1. tetragonal ordered In0.5Ga0.5Sb [I-42d, #122]: PBEsol theoretical E_gap 0.00 eV; vs expt.: In0.5Ga0.5Sb (alloy, F-43m): band gap = 0.34 eV
2. Cr3PtN [Pm-3m]: PBEsol (remark: not the ground state; doubtful) cell volume per atom 10.9 Å3/atom
3. tetragonal MgAu3 [I4/mmm, #139]: MACE-MPA-0 (machine-learned potential) ΔEf -0.40 eV atom⁻¹
4. monoclinic Y2GaP [C2/m, #12]: LDA DOS near EF (about ±0.4 eV) 0.498 states/eV per atom
5. trigonal WSi5C6 [P3m1, #156]: GFN1-xTB (tight binding) elastic stiffness c33 416.2 GPa, elastic stiffness c44 92.85 GPa, polycrystalline Poisson's ratio ν (Hill average) 0.264, polycrystalline P-wave velocity 8.527 km s⁻¹, polycrystalline shear wave velocity 4.832 km s⁻¹, Debye temperature ΘD from the average sound velocity 705.1 K
6. orthorhombic ordered HgS0.25Se0.25Te0.5 [Amm2, #38]: r2SCAN+SOC ΔEf -0.23 eV atom⁻¹
7. tetragonal AuIn3As2Te2 [P-4m2, #115], under 2 GPa: PET-OMat-S (machine-learned potential) (remark: without LO-TO splitting) highest-frequency Γ mode without LO–TO splitting 210 cm^-1
8. trigonal BaIrSiO6 [P312, #149]: HSE06 (remark: without LO-TO splitting) highest-frequency Γ mode without LO–TO splitting 780 cm^-1
9. rhombohedral calcium thioaluminate (CaAl2S4) [R-3m, #166]: PBEsol+D3(BJ) ΔEf -1.42 eV atom⁻¹
10. Sr2HfSe4 [I4/mmm]: SevenNet-l3i5 (machine-learned potential) bulk modulus B0 51 GPa
11. tetragonal Co4Al3Sn [P4/mmm, #123], at the lattice parameters of Co4Al3Ge: r2SCAN theoretical E_gap 0.00 eV
12. monoclinic Sn3Ge3SeS3Te2 [Cm, #8]: LDA (remark: doubtful: it includes the strain energy of another functional's geometry) ΔEf -0.31 eV atom⁻¹
13. Nd2PtCu [Amm2]: HISS DOS near EF (about ±0.2 eV) 0.637 states/eV per atom, spin polarization P close to the Fermi level 8.76 %, maximum local spin moment 3.142 Bohr magnetons
14. trigonal ordered Ba0.5Sr0.5CaOTe [P3m1, #156]: r2SCAN a 4.439 Å, c-axis length 13.89 Å, density ρ 4.150 g/cm3, ⟨dNN⟩ 2.483 Å, minimum first-shell coordination distance d_min of Te 2.995 Å, longest center-to-vertex distance in the Te coordination polyhedron 2.996 Å
15. V2MoCr [Fm-3m]: PET-OMAD-S (machine-learned potential) (remark: without LO-TO splitting) highest-frequency Γ mode without LO–TO splitting 312 cm^-1
16. NiB [C2/m]: HISS cell volume per atom 8.5 Å3/atom; vs expt.: NiB (Cmcm): volume = 8.02 Å³/atom (diffraction)
17. monoclinic Co2NiSi3P6 [C2, #5], under 8 GPa: MACE-MPA-0 (machine-learned potential) cell volume per atom 15.1 Å3/atom
18. tetragonal oxygen difluoride (OF2) [I41/amd, #141], under 1 GPa: PBEsol+D3 theoretical E_gap 2.19 eV
19. tetragonal Cu2VS4 [P-42m, #111], +2.4% (001) biaxial strain: HSE06+D3(BJ) cell volume per atom 19.9 Å3/atom
20. hexagonal MgNi2In [P63/mmc, #194]: LDA (remark: doubtful: it includes the strain energy of another functional's geometry) energy relative to the Fm-3m phase 28.99 meV/atom
21. hexagonal Ta4SnC2P [P-6m2, #187]: MACE-MPA-0 (machine-learned potential) frequency of the lowest Γ-point optical mode (negative values denote imaginary frequencies) 60.19 cm^-1
22. tetragonal PtAl4Ga [P4/mmm, #123]: r2SCAN DOS near EF (about ±0.2 eV) 0.251 states/eV per atom, Drude plasma energy ħω_p averaged over directions 5.492 eV, unscreened plasma energy in the basal plane 5.684 eV, ħω_p,c 5.085 eV, direction-averaged resistivity scaling figure of merit (ρ0λ) 15.60 10⁻¹⁶ Ω m², bulk resistivity × MFP, basal plane 14.42 10⁻¹⁶ Ω m²
23. trigonal ordered Ga0.5Al0.5N [P3m1, #156]: PBEsol cell volume per atom 10.9 Å3/atom
24. trigonal AlB2P2Sb [P3m1, #156]: PBEsol+D3(BJ) ΔEf 0.02 eV atom⁻¹
25. CaTaO3 [P4/mbm]: HSE06 DOS near EF (about ±0.4 eV) 0.216 states/eV per atom, GH 79.46 GPa, E_VRH 208.6 GPa, elastic stiffness c11 245.9 GPa, elastic stiffness c12 141.5 GPa, elastic stiffness c13 119.4 GPa
26. TaMoAu2 [Pmmm], on the lattice of TaMoIr2: PBEsol DOS near EF (about ±0.2 eV) 0.912 states/eV per atom, average Fermi velocity 3.756 10⁵ m/s, Drude plasma energy ħω_p averaged over directions 5.947 eV, direction-averaged resistivity scaling figure of merit (ρ0λ) 7.121 10⁻¹⁶ Ω m²
27. Pb5Se4Te [R3m]: LDA cell volume per atom 35.7 Å3/atom
28. wurtzite-kesterite Ag2ZnSiS4: MACE-MPA-0 (machine-learned potential) (remark: without LO-TO splitting) highest-frequency Γ mode without LO–TO splitting 483 cm^-1
29. orthorhombic aluminium niobate (AlNbO4) [Cmmm, #65], uniaxially strained by -1.5% along [100]: r2SCAN energy difference ΔE with respect to the unstrained lattice 4.741 meV/atom, longitudinal stress in uniaxial tension (+) or compression (−) -9.494 GPa
30. rhombohedral KHBr2 [R-3m, #166]: HSE06 frequency of the lowest Γ-point optical mode (negative values denote imaginary frequencies) 51.40 cm^-1
31. IrNiGe4 [P4/mmm]: HSE06 DOS near EF (about ±0.4 eV) 0.227 states/eV per atom, highest Gamma-point phonon wavenumber of the calculated cell 245.9 cm^-1
32. rhombohedral Ga4BNP4 [R3m, #160]: HSE06 cell volume per atom 16.7 Å3/atom